Calculations on Ga6PdCe [P4/mmm] ((100) in-plane biaxial strain of -3%, no out-of-plane cell relaxation) with DFT (PBEsol) (remark: doubtful: the average over energy may be far from the value at the Fermi level itself, and can even change the other way) yield a DOS within ~0.2 eV of E_F of 0.714 states/eV per atom.

With DFT (PBE), we obtain for MoWO6 [P4/mmm] (remark: doubtful) a DOS within ~0.2 eV of E_F of 0.078 states/eV per atom.

With SevenNet-l3i5 (machine-learned potential), we obtain for GaScYN3 [P3m1] a min. optical phonon freq. at Γ (imag. as negative) of 92.20 cm^-1.

Calculations on BiLi3 [P63/mmc] (uniaxial [0001] strain of -2.4%) with DFT (PBE) (remark: without LO-TO splitting) yield a top zone-centre optical mode of 423 cm^-1.

With DFT (PBE), we obtain for K2VNbS6 [P4/m] (at 6 GPa) a DOS within ~0.2 eV of E_F of 0.392 states/eV per atom.

With AM05, we obtain for In2PAs [Pmn21] (remark: doubtful: the gap is so narrow that the bands may be crossed or inverted) a computed lowest direct band-gap energy E_dir of 0.043 eV.

With r2SCAN meta-GGA, we obtain for Co2B [I4/mcm] a DOS within ~0.2 eV of E_F of 0.568 states/eV per atom, a spin polarisation near the Fermi level of -65.07 % and a largest on-site spin moment of 1.451 μB. In the lab, Co2B (I4/mcm) shows an ordered moment of 0.764 μB (for Co, saturation magnetization).

With HSE06@PBE, we obtain for a 2D sheet of InS (keeping the InSe lattice) an electron affinity (EA) of 4.66 eV.

Calculations on YOBiS2 [P4/nmm] with PBE+D3(BJ) (remark: doubtful) yield a static ε_r of 67.5.

With PET-OMat-S (machine-learned potential), we obtain for a 2D sheet of SnTiSe4 (biaxially strained in plane by -1.5%) (remark: without LO-TO splitting) a top zone-centre optical mode of 276 cm^-1.

With DFT (PBE), we obtain for Ba2CuCrF8 [Fmmm] (+1.5% biaxial strain in the (100) plane) a cell parameter a of 8.765 Å, a unit-cell edge length b of 8.536 Å, a c-axis lattice parameter of 11.36 Å, a theoretical density of 4.239 g/cm3, an average nearest-neighbor distance ⟨d_NN⟩ of 2.080 Å and a distance from fluorine to the closest atom in its first coordination shell of 1.938 Å.

With DFT (PBE), we obtain for Hf2CaBaO6 [P4/mmm] an enthalpy of formation of -3.34 eV/atom.

With PBE+D3(BJ), we obtain for Cd2PI [R3m] an enthalpy of formation of -0.27 eV/atom.

With r²SCAN+D3(BJ), we obtain for Au [Fm-3m] (+1.6% [001] uniaxial strain, lateral dimensions fixed) a DOS within ~0.2 eV of E_F of 0.271 states/eV per atom, a mean Fermi velocity ⟨v_F⟩ of 14.27 10⁵ m/s, a strain energy of 2.307 meV/atom and a σ (uniaxial, tension positive) of 2.754 GPa.

With DFT (PBE), we obtain for Ni2GeSi [Pmm2] a DOS within ~0.2 eV of E_F of 0.309 states/eV per atom and a mean Fermi velocity ⟨v_F⟩ of 5.847 10⁵ m/s.

With DFT-LDA, we obtain for LiNaCl2 [P4/mmm] a Debye temperature from elastic wave velocities of 382.1 K.

With rev-vdW-DF2, we obtain for FeMnP2S6 [C2] (uniaxial [010] strain of +0.75%) a total magnetic moment per atom of 0.79 μ_B/atom.

Calculations on a 2D sheet of SnHfS2Te2 (uniaxial ΔL/L_0 = +1.5% along the in-plane direction orthogonal to a shortest lattice vector) with DFT (PBE) yield a computed band gap of 0.00 eV.

Calculations on NiCrP2 [P-3m1] with PET-OMat-S (machine-learned potential) (remark: without LO-TO splitting) yield a top zone-centre optical mode of 354 cm^-1.

Calculations on CdSiN2 [R3m] with PET-OMAD-S (machine-learned potential) yield an enthalpy of formation of -0.24 eV/atom.

With DFT (PBE), we obtain for PbSi2C2Sn [Imm2] a DOS within ~0.2 eV of E_F of 0.193 states/eV per atom.

With SevenNet-l3i5 (machine-learned potential), we obtain for a 2D sheet of Sn2SSe a min. optical phonon freq. at Γ (imag. as negative) of 42.47 cm^-1.

With SevenNet-0 (machine-learned potential), we obtain for Ta2Al2Pb3BaO12 [I4mm] (remark: without LO-TO splitting) a top zone-centre optical mode of 904 cm^-1.

With HSE06 hybrid DFT, we obtain for Sc2InGaO6 [R3] (+0.5% biaxial strain in the (0001) plane) a computed band gap of 4.58 eV.